With hybrid DFT (HSE06), we obtain for YAs2O4Cl (P4212) a theoretical band gap of 4.31 eV.
With hybrid DFT (HSE06), we obtain for LaThTaN4 (I4mm) a theoretical band gap of 1.00 eV.
Calculations on HfF4 (I41/amd) with hybrid DFT (HSE06) yield a theoretical band gap of 9.06 eV.
Calculations on TlBr2F (C2/m) with hybrid DFT (HSE06) yield a theoretical band gap of 2.55 eV.
Calculations on Na2WTe4O12 (C2/c) with hybrid DFT (HSE06) yield a theoretical band gap of 4.24 eV.
Calculations on ferberite (FeWO4) (P2/c) with GW (G0W0@r2SCAN) yield a theoretical band gap of 1.15 eV.
With DFT (r2SCAN), we obtain for YCrFe11 (Imm2) a theoretical band gap of 0.00 eV.
Calculations on ZnAuF6 (R-3) with DFT (r2SCAN) yield a theoretical band gap of 0.81 eV.
Calculations on La4PdN2 (Cmcm) with DFT (r2SCAN) yield a theoretical band gap of 0.00 eV.
With hybrid DFT (HSE06), we obtain for Bi2CmO4Cl (P4/mmm) a theoretical band gap of 1.65 eV.
With hybrid DFT (HSE06), we obtain for Sr2CdSnCl8 (P2/m) a theoretical band gap of 4.13 eV.
Calculations on Cu2AuSbS4 (I-42m) with hybrid DFT (HSE06) yield a theoretical band gap of 0.31 eV.
With DFT (r2SCAN), we obtain for Co3RhAl4 (P4/mmm) a theoretical band gap of 0.00 eV.
With r2SCAN+U+rVV10, we obtain for CsCu2CoBr8 (P-1) a theoretical band gap of 0.00 eV.
With hybrid DFT (HSE06), we obtain for Sr(OH)2 (Pnma) a theoretical band gap of 5.92 eV.
With hybrid DFT (HSE06), we obtain for FrFe2Br8 (C2/m) a theoretical band gap of 0.00 eV.
Calculations on K3Ti2NbO8 (P-3m1) with hybrid DFT (HSE06) yield a theoretical band gap of 4.10 eV.
With hybrid DFT (HSE06), we obtain for Na2TmWO4(PO4) (Ibca) (remark: 4f levels left out) a theoretical band gap of 6.48 eV.
Calculations on Pd7SnSb2As2 (I4/mmm) with hybrid DFT (HSE06) yield a theoretical band gap of 0.00 eV.
Calculations on Nd2Ti3O8Cl2 (Pbcn) with hybrid DFT (HSE06) (remark: 4f levels left out) yield a theoretical band gap of 4.66 eV.
With hybrid DFT (HSE06), we obtain for BaV2O5(SeO3) (Pnma) a theoretical band gap of 3.25 eV. As measured, it has a band gap of 2.13 eV (powder, UV-vis diffuse reflectance).
With hybrid DFT (HSE06), we obtain for RbAsCl6 (F-43m) a theoretical band gap of 1.85 eV.
Calculations on Rb3ScV2O8 (P-3m1) with hybrid DFT (HSE06) yield a theoretical band gap of 4.72 eV.
With hybrid DFT (HSE06), we obtain for Mg14AlCrO16 (Pmmm) a theoretical band gap of 0.80 eV.
Calculations on Rb3Cr(O2)4 (I-42m) with hybrid DFT (HSE06) yield a theoretical band gap of 3.95 eV.
Calculations on LiTlNpF6 (P-31c) with hybrid DFT (HSE06) yield a theoretical band gap of 4.17 eV.
Calculations on YInV2O8 (I-4m2) with hybrid DFT (HSE06) yield a theoretical band gap of 4.17 eV.
Calculations on BaScPt2Zn (I-4m2) with DFT (r2SCAN) yield a theoretical band gap of 0.00 eV.
With hybrid DFT (HSE06), we obtain for Ag2VO(P2O7) (P21/c) a theoretical band gap of 3.61 eV.
Calculations on In2F3 (P-1) with hybrid DFT (HSE06) yield a theoretical band gap of 0.77 eV.
Calculations on Ca3SeF3 (R-3) with DFT (r2SCAN) yield a theoretical band gap of 1.15 eV.
With r2SCAN+rVV10, we obtain for C24H18Cu2I2N4O3 (C2) a theoretical band gap of 1.44 eV.